First-principles data

| crystal | space group | case | measured | method | remark | result |
|---|---|---|---|---|---|---|
| ordered AlP0.5As0.5 | P-4m2 | P-site Te (TeP), 1 in 8 | - | DFT-PBE | - | calculated largest eigenvalue gap in the neighborhood of the Fermi level 1.396 eV; calculated highest occupied to lowest unoccupied eigenvalue gap 0.000 eV |
| Rb2SnO2 (rubidium tin oxide) | P212121 | - | - | B3LYP | - | calculated largest eigenvalue gap in the neighborhood of the Fermi level 3.592 eV; calculated highest occupied to lowest unoccupied eigenvalue gap 3.592 eV |
| In2S3 | Cc | Mg substituting for In (4-fold site), 25% Mg | undoped In2S3 (beta, tetragonal, I41/amd): band gap = 2.0 eV (single crystal, optical absorption) | HSE06@PBE | doubtful | calculated largest eigenvalue gap in the neighborhood of the Fermi level 1.288 eV |
| Ge2Si5 | Imm2 | - | - | DFT-HSE06 | - | calculated largest eigenvalue gap in the neighborhood of the Fermi level 1.036 eV; calculated highest occupied to lowest unoccupied eigenvalue gap 1.036 eV |